First-principles data

orthorhombic SnS in #62 by DFT (PBEsol) → a-axis lattice constant 11.14 Å, unit-cell edge length b 3.988 Å, c 4.230 Å, mass density 5.331 g/cc, average nearest-neighbor distance ⟨d_NN⟩ 2.625 Å, minimum nearest-neighbour distance 2.625 Å; vs measured: a = 11.19, b = 3.98, c = 4.33 Å (295 K, synchrotron powder XRD, on the paper's own axes), density = 5.08 g/cm³ (288 to 298 K)
CdZrN2 in R-3m by DFT (PBEsol) → atomic volume 12.6 Å^3/atom
Pb5S4Te in C2/m by DFT (PBE) → minimum nearest-neighbour distance 2.935 Å
B27 TiSi(010) surface, 7.3 Å thick film by DFT-LDA → work function φ 3.97 eV
tetragonal TiZrHf2O8 in #111 by WC (remark: doubtful: it includes the strain energy of another functional's geometry) → ΔE_mix vs. Pban HfZrO4 and Pban HfTiO4 -8.940 meV atom⁻¹
ZrO2 in Pca21, (010) surface, 15.2 Å film by DFT (PBEsol) → electron affinity χ 3.67 eV; vs measured: ZrO2 (phase not stated): electron affinity = 2.5 eV
delafossite CuLaO2, substitutional Zn on the Cu site, 1 in every 8 substituted by PBEsol+U → cell spin magnetic moment 1 μ_B, largest local spin magnetic moment μ_spin 0.306 μ_B
ilmenite SnZnO3 by DFT (PBEsol) → atomic volume 11.5 Å^3/atom
MoWS4, neutral S vacancy (next to 2 Mo and 1 W) in a sheet, periodic cell with 36 atoms by PBE0 → ionization energy 6.51 eV
BAs, substitutional Ge on the B site in a sheet, 1 in every 16 substituted by HSEsol (remark: doubtful: the step to a band edge, which was taken from another method's bands, may not hold here) → ionization energy 5.44 eV
cubic Laves phase V2Zr by PET-OMat-S (machine-learned potential) → formation energy from the elements 0.04 eV per atom
trigonal Ga4Te2SeS in #156, neutral S vacancy, 32-atom supercell, elemental reference states by r²SCAN+D3(BJ) (remark: doubtful: it includes the strain energy of another functional's geometry) → energy of formation 3.47 eV
monoclinic Al3PAsSb(010) surface in #8, 6.1 Å thick film by HSE06@PBE → calculated direct band gap 0.922 eV
monoclinic AlMn2As(100) surface in #4, 14.1 Å thick film by CHGNet 0.3.0 (machine-learned potential) → surface energy σ 0.84 J/m²
orthorhombic VTiSi4 in #22 by r2SCAN meta-GGA (remark: doubtful: it includes the strain energy of another functional's geometry) → formation energy from the elements -0.47 eV per atom
WMoB4 in R3m, (11-20) surface, 7.5 Å film by DFT (PBEsol) → surface energy σ 3.35 J/m²